Computed values

monoclinic Ti3CrTe6(1 1 -1) slab in C2/m, No. 12
functional: DFT (r2SCAN)
E_vac − EF: 5.07 eV

Nb5Si2As in I4/mcm
functional: phonons alone in r²SCAN, at 300 K
electronic mean free path ℓ at T = 300 K from r²SCAN, with any spin–orbit coupling correction included: 4.9 nm
phonon-limited electrical resistivity at 300 K (r2SCAN, including any spin-orbit correction): 26.85 μΩ-cm

tetragonal ZnSr2Si2O7 in P-421m, No. 113
functional: DFT (r2SCAN)
theoretical density: 4.10 g/cm^3
formation energy with respect to competing phases: -22 meV atom⁻¹
cohesive energy: 5.88 eV/atom

monoclinic YLiSiO4 in P21/c, No. 14
functional: DFT (r2SCAN)
B0: 120 GPa

orthorhombic AlNiTa in Amm2, No. 38
functional: r²SCAN, intrinsic part, bands filled at 300 K
remark: without its moments
σSH (r2SCAN, spin ∥ spin current): 157 ħ/e S/cm
spin Hall conductivity (r2SCAN): -277 ħ/e S/cm

orthorhombic VMgO3 in Cmcm, No. 63
functional: r²SCAN+U
remark: without scattering by spins
a-axis lattice thermal conductivity κ_lat at 300 K (r2SCAN+U, phonon BTE): 13.57 W/mK
b-axis κL at 300 K from the phonon BTE with r2SCAN+U: 10.37 W/mK
κph ∥ c (300 K, BTE, r2SCAN with Hubbard U): 12.99 W/mK
phonon thermal conductivity κph in the direction where it is highest, from the Boltzmann equation with r2SCAN+U at 300 K: 13.57 W/mK
orientation-averaged κph at 300 K with all elements monoisotopic (Boltzmann transport, r2SCAN with a Hubbard U correction): 12.39 W/mK

Hg2SeS in I-42d
functional: r²SCAN, with independent particles
imaginary refractive index k of the film at 193 nm: 1.23
optical constant n of the film at a wavelength of 193 nm: 1.88

orthorhombic Ga4CdSb4Se in Imm2, No. 44
functional: r²SCAN+rVV10
formation energy per atom: -0.28 eV/atom

orthorhombic BeMgSe2 in Pna21, No. 33
functional: hybrid DFT (HSE06)
computed minimum direct band gap: 4.13 eV
computed band gap with SOC: 4.00 eV

monoclinic CrFeY2O6 in P21/c, No. 14, temperature: 300
functional: Boltzmann equation in the hybrid HSE06
remark: without scattering by spins
mean phonon thermal conductivity at 300 K from Boltzmann transport with the HSE06 hybrid functional: 6.32 W/mK
κL along the lowest-κ direction at 300 K (HSE06, BTE): 6.15 W/mK
ratio of κL along the most conductive direction to that along the least conductive at 300 K (Boltzmann transport, HSE06): 1.07

zinc-blende AlAs in F-43m, temperature: 600
functional: Boltzmann equation in r²SCAN
directionally averaged lattice thermal conductivity κL at 600 K from the r2SCAN phonon BTE: 40.67 W/mK
600 K lattice thermal conductivity (LTC) in the lowest-κ direction from r2SCAN Boltzmann transport calculations: 40.67 W/mK
ratio of maximum to minimum directional lattice thermal conductivity at 600 K from the Boltzmann transport equation with the r2SCAN functional: 1.00
mean fractional phonon linewidth at T = 600 K from r²SCAN Boltzmann transport calculations: 0.70 %
Wigner coherence term as a fraction of the total lattice thermal conductivity at 600 K (r2SCAN, Boltzmann transport): 0.00 %

orthorhombic Zn5Sr(1 0 1) slab in Pnma, No. 62
functional: DFT (r2SCAN)
surface energy: 0.88 J/m²

Zn2V3O8 in P63mc
functional: r²SCAN+U
remark: the magnetic order is undecided
net magnetic moment μ: 0.23 Bohr magnetons per atom

L21 Ni2MgSb
functional: DFT (r2SCAN)
formation energy per atom: -0.20 eV/atom

tetragonal GaZnNi in P42/mmc, No. 131
functional: DFT (r2SCAN)
theoretical density: 7.28 g/cm^3
formation energy with respect to competing phases: 42 meV atom⁻¹
cohesive energy: 3.28 eV/atom
electronic DOS g(EF): 0.37 per eV per atom

orthorhombic GaAuCa in Pnma, No. 62
functional: DFT (r2SCAN)
volume per atom: 21.2 Å³ per atom
experimental value: volume = 21.31 Å³/atom (diffraction)

triclinic AgCl2 in P-1, No. 2
functional: hybrid DFT (HSE06)
computed minimum direct band gap: 0.60 eV

hexagonal GaSr3N3 in P63/m, No. 176
functional: DFT (r2SCAN)
wavenumber of the softest optical phonon: 104 1/cm
negative-permittivity bandwidth in the 770–1250 cm⁻¹ range: 0 1/cm

monoclinic Pd5Te7 in C2/m, No. 12
functional: DFT (r2SCAN)
net magnetic moment μ: 0.00 Bohr magnetons per atom

monoclinic GaAgLi3 in P21/m, No. 11
functional: DFT (r2SCAN)
ρph(300 K) along the best-conducting direction (r2SCAN, SOC-corrected where applicable): 13.28 μΩ-cm

Ni3(PO4)(P2O7) in P21/c
functional: r²SCAN with the gap of HSE06, with independent particles
imaginary refractive index k of the film at 365 nm: 0.30
optical constant n of the film at a wavelength of 365 nm: 1.78

tetragonal Al2Sr3O6 in I4/mmm, No. 139
functional: PBE0
high-frequency dielectric constant: 3.28
frequency of the lowest-lying optic mode at the zone centre: 100 1/cm
highest Γ-point phonon frequency including LO–TO splitting: 776 1/cm

chalcopyrite AlAgTe2
functional: HSE06, with r²SCAN's spin-orbit correction
computed photodiode band gap: 1.96 eV

rhombohedral MgMnC2O6 in R-3, No. 148
functional: r²SCAN+U
computed minimum direct band gap: 4.59 eV